DFT-PBEsol run on α-LiFeO2-type LiInO2, ε_biax = -3% in the (001) plane finished: softest optical mode frequency at q = 0 (negative if unstable) = 129.6 cm^-1, mean electronic dielectric constant ε∞ = 4.227, direction-averaged n(0) = 2.056, Δn (ne − no) = 0.023
GFN1-xTB (tight binding) run on W2S3Se (space group Pmm2, No. 25), -1% strain applied along the [001] axis finished: softest optical mode frequency at q = 0 (negative if unstable) = 22.72 cm^-1
PET-OMAD-S (machine-learned potential) run on W2CrO9 (space group P-3m1, No. 164) finished: softest optical mode frequency at q = 0 (negative if unstable) = -257.1 cm^-1
PET-OMAD-S (machine-learned potential) run on MgZnO2 (space group Cmmm, No. 65), ε_biax = -1.6% in the (001) plane finished: softest optical mode frequency at q = 0 (negative if unstable) = 62.74 cm^-1
PBE+D3(BJ) run on 3R-WS2 (space group R3m, No. 160) finished: softest optical mode frequency at q = 0 (negative if unstable) = 295.9 cm^-1, mean electronic dielectric constant ε∞ = 11.78, direction-averaged n(0) = 3.433 [lab value: electronic permittivity 19 (3R, in the basal plane, 298 K, derived from reflectance at 0.83 um); WS2 (P63/mmc): refractive index 3.75 (at 1550 nm, in the basal plane, spectroscopic ellipsometry)]
PET-OMat-S (machine-learned potential) run on InOF (space group Fddd), +6.75% shear strain between [100] and [010] finished: softest optical mode frequency at q = 0 (negative if unstable) = -37.45 cm^-1
MACE-MPA-0 (machine-learned potential) run on CoNiCu2 (space group P4mm, No. 99) finished: softest optical mode frequency at q = 0 (negative if unstable) = 124.9 cm^-1
DFT-PBEsol run on CdZnS2 (space group P-4m2, No. 115) finished: softest optical mode frequency at q = 0 (negative if unstable) = 61.84 cm^-1, mean electronic dielectric constant ε∞ = 6.271, direction-averaged n(0) = 2.504